First-principles data

- cadmium oxide (CdO) (Pm-3n): HSE06 hybrid DFT average volume per atom 20.3 A^3/atom [experiment: CdO (Fm-3m): volume = 12.94 Å³/atom (diffraction)]
- intermetallic Ag<sub>3</sub>Al (C2/c): r2SCAN+D3(BJ) average volume per atom 16.3 A^3/atom